- α-magnesium: PBEsol cell volume per atom 22 Å3/atom [observed: volume 23.24 Å³/atom (diffraction)]
- Hf4N3 [No. 139], -0.5% biaxial strain in the (001) plane: SevenNet-l3i5 (machine-learned potential) cell volume per atom 13 Å3/atom